According to mBJ, Sn2CSiO8 (C2, monoclinic) (+2% equibiaxial strain in (100)) has a calculated E_g (direct) of 4.423 eV.
At the LDA (VWN) level, α-TiNBr (under uniaxial strain of -4.5% in the [001] direction, other dimensions fixed) shows a calculated E_g (direct) of 0.469 eV.
According to GW (G0W0@PBEsol), the scandium yttrium aluminum nitride Sc2YAlN4 (Cm, monoclinic) has a calculated E_g (direct) of 2.370 eV.
At the HSE06@PBE level, the cadmium zinc oxide CdZn2O3 (P63mc, hexagonal) (+0.8% axial strain in the [0001] direction) shows a calculated E_g (direct) of 1.626 eV.
At the mBJ level, the silver niobium oxide AgNbO3 (Pm-3m, cubic) shows a calculated E_g (direct) of 1.666 eV. Experimentally, AgNbO3 (Pbcm) has an optical gap of 2.8 eV (roughly, at an unstated temperature, by optical absorption, on a polycrystal).
According to GGA-PBE, Zn4GeSiO8 (I-4) (+1% uniaxial strain along [110]) has a calculated E_g (direct) of 2.322 eV.
At the DFT-LDA level, ScGa2AlN4 (P3m1) (at 4 GPa) shows a calculated E_g (direct) of 2.587 eV.
According to GGA-PBEsol, ordered W0.5Mo0.5O3 (P21, monoclinic) (-0.75% axial strain in the [010] direction) has a calculated E_g (direct) of 1.461 eV.